Calculated properties

DFT-HSE06 run on Ni₂ZrSi, (10-10) film, about 10 Å thick (on the ordered crystal's own axes), with Ru for the outermost Ni finished: mean density of states in a window of roughly ±0.2 eV centred on EF = 0.318 states/eV per atom
PET-OMat-S (machine-learned potential) run on TaHf₃Sb₄ (space group R3) finished: Voigt–Reuss–Hill shear modulus = 46.92 GPa, E_Hill = 123.7 GPa, highest phonon frequency at q = 0 for the cell used in the calculation = 196.0 cm-1, mixing energy relative to HfSb and TaSb in the P213 structure = 7.800 meV per atom, νH = 0.318, longitudinal sound speed in the polycrystalline material = 3.914 km s⁻¹
DFT-r2SCAN run on SnGa₂Sc₅ (space group Fmmm), neutral vacancy on the tin sublattice, 32-atom cell finished: mean density of states in a window of roughly ±0.4 eV centred on EF = 1.018 states/eV per atom
DFT-PBEsol run on (10-10) Ni₂Pd surface (space group P-3m1), 4.5 Å film finished: workfunction = 5.1 eV
HISS run on (101) Ti₂Ge surface (space group I4/mcm), 11.7 Å film finished: workfunction = 3.6 eV
rev-vdW-DF2 run on Fe₃AlY₄I₄ (space group Cm) finished: mean separation ⟨d⟩ between aluminum and its 3 closest neighbors = 2.415 angstrom, mean separation ⟨d⟩ between iron and its 3 closest neighbors = 2.255 angstrom
SevenNet-0 (machine-learned potential) run on Pb₂InI₅ (space group Fmmm), neutral vacancy on the lead sublattice, 32-atom cell, from the pure elements finished: defect formation enthalpy ΔHf = 1.1 eV
DFT (LDA) run on TaI₃Br (space group C2/m) (remark: doubtful: it includes the strain energy of another functional's geometry) finished: formation enthalpy = -0.9 eV atom⁻¹
r2SCAN+D3(BJ)+SOC run on (010) ordered Mg₀.₅Zn₀.₅Te surface (space group Pna2₁), 8.9 Å film finished: ionization potential (IP) = 5.7 eV
DFT-r2SCAN run on (11-20) ZnCo₂Y surface (space group R3m), 6.0 Å film finished: magnetic moment = 0.6 μ_B/atom
DFT-HSE06 run on Mo₂WSTeSe₄ (space group Cm) finished: calculated bandgap energy = 1.4 eV
vdW-DF-cx run on TiCu4 (space group Pnma), (001) surface, 6.4 Å film finished: workfunction = 4.6 eV
revTPSS run on Ca4SiGeO8 (space group Cmmm) (remark: doubtful: it includes the strain energy of another functional's geometry) finished: mixing energy relative to Ca₂SiO₄ and Ca₂GeO₄ in the I4/mmm structure = 0.629 meV per atom
r2SCAN+rVV10 run on In3Al2As5 (space group C2/m) finished: mean density of states in a window of roughly ±0.4 eV centred on EF = 0.427 states/eV per atom
DFT-r2SCAN run on Sr3Al2Si2 (space group Immm), (010) surface, 4.8 Å film finished: mean density of states in a window of roughly ±0.2 eV centred on EF = 0.930 states/eV per atom
DFT-HSE06 run on Ra2AuO3, (001) film, about 13 Å thick (on the ordered crystal's own axes) finished: calculated bandgap energy = 0.0 eV
DFT-HSE06 run on AlIn₂As₃ (space group P-3m1), neutral oxygen interstitial, 24-atom cell, from the pure elements (remark: doubtful: it includes the strain energy of another functional's geometry) finished: defect formation enthalpy ΔHf = -1.9 eV
PET-OMat-S (machine-learned potential) run on (110) RuWTa₄ surface (space group P4/mmm), 9.0 Å film finished: surface energy per unit area = 2.6 J m⁻²
DFT-r2SCAN run on Mg4PdZn2 (space group R-3m), (0001) surface, 21.6 Å film finished: workfunction = 3.3 eV
DFT-HSE06 run on AlBaBO₃F₂ (space group P6₃/m) finished: calculated maximum gap around the Fermi energy = 8.302 eV, calculated highest occupied to lowest unoccupied eigenvalue gap = 8.302 eV; vs expt.: AlBaBO3F2 (P-62c): optical gap 7.52 eV (UV absorption edge)
DFT-r2SCAN run on Pt₄Co₃Fe (space group I4/mmm) finished: mean density of states in a window of roughly ±0.4 eV centred on EF = 0.608 states/eV per atom, spin polarisation of the electronic states near the Fermi level = -54.52 %, maximum atom-resolved spin moment = 3.409 Bohr magnetons
MS-PBEl run on (11-20) Ag₂AuPt surface (space group P-6m2), 4.2 Å film (remark: doubtful) finished: mean density of states in a window of roughly ±0.2 eV centred on EF = 0.607 states/eV per atom
DFT-HSE06 run on (11-20) Ga₄YbMg surface (space group P-6m2), 8.7 Å film (remark: doubtful: it includes the strain energy of another functional's geometry) finished: surface energy per unit area = 1.0 J m⁻²
vdW-DF-cx run on SrAgIn (space group P-62m) (remark: doubtful: it includes the strain energy of another functional's geometry) finished: formation enthalpy = -0.4 eV atom⁻¹